Compound  Space group  System  measured  Functional  Remark  Result
infinite-layer LaNiO2  -  -  -  mBEEF  doubtful  energy of formation -2.45 eV per atom
FeGa4  P4/mmm, tetragonal  -  -  MS1  -  density of states within about 0.4 eV of the Fermi level 0.424 states/eV per atom; spin polarisation near the Fermi level -4.53 %; largest spin moment on one atom 2.073 μB
In3Al3P5Sb  P3m1, trigonal  biaxially strained by -1.5% in the (10-10) plane  -  r2SCAN  -  lattice constant c 19.93 Å; density 4.071 g/cm³; mean distance to the nearest neighbour 2.447 Å; shortest distance from Al to its first shell of neighbours 2.336 Å; longest distance from Al to its first shell of neighbours 2.622 Å; strain normal to the (10-10) plane 1.143 %
Fe2PdNi6  C2/m, monoclinic  -  -  HISS  -  theoretical band gap 0.00 eV
Rb2SnClBr5  I4mm, tetragonal  -  -  HSE06  -  energy of formation -1.41 eV per atom
Cr2Mn3Al  P4/mmm, tetragonal  under 5 GPa  -  r2SCAN  -  lattice constant a 2.790 Å; lattice constant c 8.465 Å; density 7.455 g/cm³; mean distance to the nearest neighbour 2.381 Å; shortest distance from Cr to its first shell of neighbours 2.336 Å; longest distance from Cr to its first shell of neighbours 2.436 Å
GdPdAl  P-62m  -  -  r2SCAN  -  volume 20.2 Å³ per atom
strontium stannate (SrSnO3)  Imma, orthorhombic  under uniaxial strain of +3.6% in the [010] direction  -  HSE06  -  longest distance from Sn to its first shell of neighbours 2.122 Å; mean transverse strain -0.823 %
Sc2CuGaO5  P3m1  -  -  MS2  doubtful: it includes the strain energy of another functional's geometry  energy of formation -2.38 eV per atom
C34H20F4O2  P-1, triclinic  under 6 GPa  -  HISS  -  theoretical smallest direct gap 1.619 eV
BaMoSe3  P63/mmc, hexagonal  under 4 GPa  -  PBEsol+DMFT  -  largest lasting moment of a d shell in the paramagnet 1.202 μB; largest instantaneous moment of a d shell 2.069 μB; mass enhancement of the quasiparticles 2.651
Cd5ZnSe4Te2  P3m1, trigonal  -  -  Stillinger-Weber (force field)  -  elastic constant C44 21.80 GPa; Poisson's ratio (Hill average) 0.290; longitudinal speed of sound in a polycrystal 3.775 km/s; transverse speed of sound in a polycrystal 2.052 km/s; elastic Debye temperature 222.7 K
Ag4Tl4S6TeSe  P1, triclinic  -  -  MS0  doubtful: it includes the strain energy of another functional's geometry  energy of formation -0.14 eV per atom
C11H24Cl6Ga2Te2  P-1, triclinic  -  -  r2SCAN+D3(BJ)  doubtful: the cell isn't fully relaxed  volume 12.9 Å³ per atom
Ti2Co3Al  P4/mmm, tetragonal  biaxially strained by -0.75% in the (001) plane  -  TM  -  net moment 0.35 μB per atom
TlVBr6  F-43m, cubic  -  -  HSEsol  -  theoretical smallest direct gap 1.206 eV; median energy of the optical transitions 2.671 eV
Nb2TiTaC4  P3m1, trigonal  -  -  PBEsol  -  energy of formation -0.18 eV per atom
Ti2WCr3  P4/mmm, tetragonal  -  -  MACE-MPA-0 (machine-learned potential)  -  elastic constant C44 32.44 GPa; Poisson's ratio (Hill average) 0.367; longitudinal speed of sound in a polycrystal 5.592 km/s; transverse speed of sound in a polycrystal 2.565 km/s; elastic Debye temperature 356.4 K
Zn2SnGeO6  R3  -  -  SevenNet-l3i5 (machine-learned potential)  -  shear modulus (Hill average) 79.12 GPa; Young's modulus (Hill average) 206.8 GPa; elastic constant C11 315.8 GPa; elastic constant C12 146.1 GPa; elastic constant C13 110.6 GPa; elastic constant C33 258.2 GPa
PNi2GaO6  R3, rhombohedral  -  -  MACE-MPA-0 (machine-learned potential)  -  elastic constant C44 65.42 GPa; Poisson's ratio (Hill average) 0.312; longitudinal speed of sound in a polycrystal 7.483 km/s; transverse speed of sound in a polycrystal 3.915 km/s; elastic Debye temperature 619.9 K
C14H20MnN2S10  P-1  -  -  PBEsol+SOC  doubtful  mean electron mass 3.47 electron masses
NaLiAgF6  P-31c  -  -  WC  doubtful: the average over energy may be far from the value at the Fermi level itself, and can even change the other way  density of states within about 0.4 eV of the Fermi level 0.612 states/eV per atom
rhombohedral bismuth  -  biaxially strained by -1% in the (10-10) plane  unstrained Bi (R-3m): volume 35.07 Å³/atom (78 K, diffraction)  PET-OMAD-S (machine-learned potential)  -  volume 34.0 Å³ per atom
AmOI  -  two-dimensional structure  -  HSE06  -  ionization potential 6.73 eV